crystal  space group  system  method  remark  result  measured
Cu<sub>2</sub>GeO<sub>4</sub>  I-42m  -  DFT (r2SCAN)  -  DOS within ~0.2 eV of E<sub>F</sub> 0.394 states/eV per atom  -
AgInAsCl  P3m1  -1% biaxial strain in the (0001) plane  HSE06@PBE  -  theoretical E<sub>g</sub> (direct) 1.014 eV  -
NbZr<sub>2</sub>O<sub>6</sub>  P-3m1  -  DFT-PBEsol  -  C33 333.3 GPa; C44 136.8 GPa; Hill-averaged Poisson ratio 0.336; isotropic aggregate V<sub>P</sub> 7.812 km s⁻¹; polycrystalline transverse sound velocity 3.887 km s⁻¹; Debye temperature Θ<sub>D</sub> from the average sound velocity 589.5 K  -
WMo2  P-3m1  on the lattice of NbMo2  DFT (r2SCAN)  -  DOS within ~0.2 eV of E<sub>F</sub> 0.509 states/eV per atom  -
Ge<sub>13</sub>Sn<sub>3</sub>  Cm  -  LAK  doubtful: it includes the strain energy of another functional's geometry  E<sub>form</sub> 0.0 eV per atom  -
Mo4S4SeTe3  Cm  +1.6% biaxial strain in the (100) plane  GLLB-SC  -  theoretical E<sub>g</sub> (direct) 0.379 eV  -
AgInSSe  P3m1  -  PBE+D3(BJ)  -  ⟨v<sub>F</sub>⟩ 2.280 10⁵ m/s  -
BaPbHf2O6  P4/mmm  -3% biaxial strain in the (001) plane  HSE06@PBE  -  theoretical E<sub>gap</sub> 4.7 eV  -
ZrGeN<sub>2</sub>  P4/mmm  -  DFT-PBEsol  -  Debye temperature Θ<sub>D</sub> from the average sound velocity 507.4 K  -
TaPdGe  P4/nmm  -  MACE-MPA-0 (machine-learned potential)  -  E<sub>form</sub> -0.3 eV per atom  -
SrI<sub>2</sub>  Pnma  ε_[100] = +0.75%, uniaxial  PET-MAD-S 1.6 (machine-learned potential)  -  cell volume per atom 43 Å³ per atom  unstrained SrI2 (Pnma): volume = 42.38 Å³/atom (diffraction)
HfO2  P42/nmc  -2% biaxial strain in the (110) plane  CHGNet 0.3.0+D3(BJ) (machine-learned potential)  without LO-TO splitting  maximum zone-center phonon frequency (no LO-TO splitting) 689 cm^-1  unstrained HfO2 (P21/c): highest zone-centre phonon = 773 cm⁻¹ (Raman scattering)
LiGaCl<sub>4</sub>  -  2D slab  PBE+D3(BJ)  without LO-TO splitting  maximum zone-center phonon frequency (no LO-TO splitting) 384 cm^-1  -
HfZrSe2Te2  P2/m  -  DFT (r2SCAN)  -  E<sub>form</sub> -1.3 eV per atom  -
HfMoN<sub>2</sub>  P3m1  -  DFT (LDA)  -  DOS within ~0.4 eV of E<sub>F</sub> 0.394 states/eV per atom  -
InS  P6<sub>3</sub>/mmc  -  DFT-PBEsol  -  DOS within ~0.2 eV of E<sub>F</sub> 0.323 states/eV per atom; ⟨v<sub>F</sub>⟩ 6.800 10⁵ m/s; relative total energy (Pnnm phase taken as zero) 132.3 meV/atom  -
NaCl-type TmAs  -  -  DFT-PBEsol  -  cell volume per atom 23 Å³ per atom  volume = 23.28 Å³/atom (diffraction)
Au2Cu2In3Sn  Pmm2  +0.5% biaxial strain in the (001) plane  DFT (r2SCAN)  -  cell volume per atom 20 Å³ per atom  -
4H-SiC  -  biaxially strained by +1.2% in the (0001) plane  GW (G₀W₀@PBE)  -  theoretical E<sub>gap</sub> 3.1 eV  unstrained SiC (4H, P63mc): band gap = 3.26 eV (300 K)
WMoS<sub>2</sub>Se<sub>2</sub>  Pm  biaxially strained by +1.5% in the (001) plane  r²SCAN+D3(BJ)  -  lattice parameter a 5.692 Å; b lattice parameter 3.286 Å; lattice constant c 6.559 Å; density 7.098 g/cc; mean nearest-neighbour distance 2.455 Å; distance from tungsten to the closest atom in its first coordination shell 2.410 Å  -
Ge2CO6  C2  -  DFT-PBEsol  -  average electron effective mass 0.52 m₀  -
Pb<sub>2</sub>BiTaO<sub>6</sub>  Amm2  biaxially strained by +2.4% in the (001) plane  DFT (LDA)  -  theoretical E<sub>g</sub> (direct) 1.983 eV  -
TiTaSiGe  Pmmm  -  MACE-MPA-0 (machine-learned potential)  -  E<sub>form</sub> -0.3 eV per atom  -
SnGePb<sub>4</sub>  P3m1  -  DFT (r2SCAN)  -  C33 58.33 GPa; C44 13.51 GPa; Hill-averaged Poisson ratio 0.315; isotropic aggregate V<sub>P</sub> 2.675 km s⁻¹; polycrystalline transverse sound velocity 1.389 km s⁻¹; Debye temperature Θ<sub>D</sub> from the average sound velocity 138.2 K  -